Calculated properties

PBEsol gives trigonal ordered W0.125Mo0.875N (space group P3m1, #156) a mean atomic volume of 9.8 Å3/atom.

PBE gives orthorhombic NiSi (space group Pmmn, #59) ([010] axis strained by +2.4%, remaining dimensions unchanged) a calculated band gap of 0.00 eV. Experiment gives unstrained NiSi (Pnma) a band gap of 0 eV (a metal, no gap).

PBEsol gives tetragonal CuO (space group P4_2/mmc, #131) (-2.4% (001) biaxial strain) a perpendicular strain ε⊥ along the (001) normal of 1.928 %.

PBEsol predicts that OsRu3Sb8 (space group C2/m) has a mean atomic volume of 21.1 Å3/atom.

HSE06 predicts that monoclinic VTaO5 (space group P2_1/m, #11) (constrained to the TaNbO5 lattice) has a calculated lowest direct bandgap of 2.241 eV.

PBEsol gives full-Heusler Co2MnGe a mean atomic volume of 11.3 Å3/atom.

MACE-MPA-0 (machine-learned potential) predicts that cubic Li4OS (space group P-43m, #215) (remark: without LO-TO splitting) has a highest phonon wavenumber at q = 0 (without LO–TO splitting) of 716 cm⁻¹.

PBEsol gives trigonal MoBaP2O8 (space group P-3m1, #164) a mean density of states in a window of roughly ±0.4 eV centred on EF of 0.220 states/eV per atom, a near-EF spin polarization of 93.55 %, a GH of 41.62 GPa, a Young's modulus E in the Hill approximation of 105.5 GPa, an elastic tensor component C11 of 171.5 GPa and an elastic tensor component C12 of 76.55 GPa.

SevenNet-l3i5 (machine-learned potential) predicts that trigonal Pb4NiCr3 (space group P-3m1, #164) (remark: without LO-TO splitting) has a highest phonon wavenumber at q = 0 (without LO–TO splitting) of 197 cm⁻¹.

HSE06@PBE gives rhombohedral Tl6TeO6 (space group R-3, #148) (uniaxial strain ∥ [1-100]: +1.5%) a calculated lowest direct bandgap of 2.410 eV.

PBEsol predicts that monoclinic Sc2YN3 (space group C2/c, #15) has a ρ of 4.999 g/cc, a nearest-neighbor distance averaged over all atoms of 2.250 angstrom, an a-axis length of 5.643 angstrom, a b-axis lattice constant of 9.784 angstrom, a cell parameter along the c axis of 5.630 angstrom and a β (conventional cell) of 109.3 degrees.

LDA predicts that TiO2-II has a calculated lowest direct bandgap of 2.681 eV. In the lab, TiO2 (anatase, I41/amd) shows a smallest direct gap of 3.98 eV (experiment quoted from earlier work).

PET-OMat-S (machine-learned potential) predicts that cubic SnInNi2 (space group Fm-3m, #225) (remark: without LO-TO splitting) has a highest phonon wavenumber at q = 0 (without LO–TO splitting) of 156 cm⁻¹.

PBEsol gives trigonal ordered Ga0.5In0.5Sb (space group P3m1, #156) a mean atomic volume of 31.6 Å3/atom.

PBEsol predicts that cubic SnPtAlLi (space group F-43m, #216) (constrained to the LiMgPtSn lattice) has a calculated band gap of 0.00 eV.

optB88-vdW gives CuCd (space group Pm-3m) (+1.5% biaxial strain in the (001) plane) a mean atomic volume of 16.4 Å3/atom.

EAM (force field) predicts that orthorhombic Mo2TaTi (space group Imm2, #44) (+2% (100) biaxial strain) has a mean atomic volume of 16.9 Å3/atom.

PBE+U predicts that orthorhombic MnRbCs2O3 (space group P2_12_12_1, #19) has a mean atomic volume of 26.8 Å3/atom.

r2SCAN predicts that Pb2ZrTiO6 (space group I4mm) has an energy difference ΔE with respect to the P4/mmm phase of -41.75 meV per atom.

r2SCAN predicts that tetragonal Co8W3Ti (space group P-4m2, #115) (constrained to the TiNb3Co8 lattice) (remark: doubtful) has a magnetization M of 1.15 μB/atom.

PBE0 predicts that rhombohedral Cd2PI (space group R3m, #160) has a calculated band gap of 1.47 eV.

PBEsol predicts that orthorhombic FeHfH2 (space group Cmmm, #65) (remark: doubtful) has a mean atomic volume of 8.3 Å3/atom.

PBE predicts that hexagonal LaMg2Te3F (space group P-6m2, #187) (+0.8% (0001) biaxial strain) has a mean atomic volume of 26.7 Å3/atom.

PBEsol predicts that monoclinic Au4N3Cl3 (space group C2, #5) (uniaxial strain ∥ [010]: +3%) has an a-axis length of 11.81 angstrom, a b-axis lattice constant of 5.774 angstrom, a cell parameter along the c axis of 6.795 angstrom, a ρ of 8.220 g/cc, a nearest-neighbor distance averaged over all atoms of 2.122 angstrom and a minimum first-shell distance around Cl of 2.369 angstrom.